First-principles data

Task: estimate the r2SCAN result for the (11-20) surface of RuIr₂Si₂ (space group P-3m1).
Answer: work function 4.9 eV

Q: What does r2SCAN give for the (210) surface of VFe₄Co (space group P4/mmm)?
A: The work function is 4.2 eV.

Task: estimate the r2SCAN result for the (001) surface of Ruddlesden-Popper Sr₃Cr₂O₇.
Answer: work function 3.0 eV

Task: estimate the r2SCAN result for the (112) surface of Ho₅Tl₂Ga (space group I4/mcm).
Answer: work function 3.6 eV

Task: estimate the r2SCAN result for the (10-10) surface of Fe₃GaSn₂ (space group P6/mmm).
Answer: work function 4.5 eV

Experimentally, TiSi2 (Fddd) has a work function of 4.53 eV (photoemission in ultrahigh vacuum).
Task: estimate the r2SCAN result for the (021) surface of C49 titanium disilicide.
Answer: work function 4.8 eV

Q: What does r2SCAN give for the (02-21) surface of Fe₈Al (space group R-3)?
A: The work function is 4.0 eV.

Q: What does r2SCAN give for the (112) surface of YRh2Sn (space group I4/mmm)?
A: The work function is 3.7 eV.

Task: estimate the r2SCAN result for the (001) surface of HoCr₄Al₈ (space group I4/mmm).
Answer: work function 3.8 eV

Q: What does r2SCAN give for the (011) surface of V5InC2 (space group Immm)?
A: The work function is 3.9 eV.

Q: What does PBEsol give for the (110) surface of Hf2IrN2 (space group I4/mmm)?
A: The work function is 3.5 eV.

Q: What does r2SCAN give for the (131) surface of Ta₃GeC (space group Cmcm)?
A: The work function is 4.2 eV.

Task: estimate the r2SCAN result for the (001) surface of BaPtZn (space group Pnma).
Answer: work function 2.0 eV

Q: What does r2SCAN give for the (100) surface of σ-Ta₁₁Al₄?
A: The work function is 4.5 eV.

Task: estimate the r2SCAN result for the (01-12) surface of Ba₅Cr₅O₁₄ (space group P-3m1).
Answer: work function 3.7 eV

Task: estimate the r2SCAN result for the (01-12) surface of Ti₆N (space group R-3).
Answer: work function 3.8 eV

Task: estimate the r2SCAN result for the (10-11) surface of hexagonal perovskite Ba₃CeRu₂O₉.
Answer: work function 2.4 eV

Q: What does r2SCAN+rVV10 give for the (111) surface of Cu3Au-type ScIr₃?
A: The work function is 4.6 eV.

Q: What does PBEsol give for the (130) surface of V3GeC (space group Cmcm)?
A: The work function is 4.6 eV.

Q: What does r2SCAN give for the (111) surface of Hf₂CoAs (space group P2₁/m)?
A: The work function is 4.0 eV.

Q: What does r2SCAN+rVV10 give for the (11-20) surface of Y₃Cu₂Ga (space group P-3m1)?
A: The work function is 3.6 eV.

Q: What does r2SCAN give for the (110) surface of IrCuB (space group Fdd2)?
A: The work function is 4.7 eV.

Task: estimate the r2SCAN result for the (131) surface of Zr₅Se₂S₄ (space group C2/m).
Answer: work function 3.3 eV

Task: estimate the r2SCAN result for the (010) surface of Y₂AgTe (space group Cmcm).
Answer: work function 3.6 eV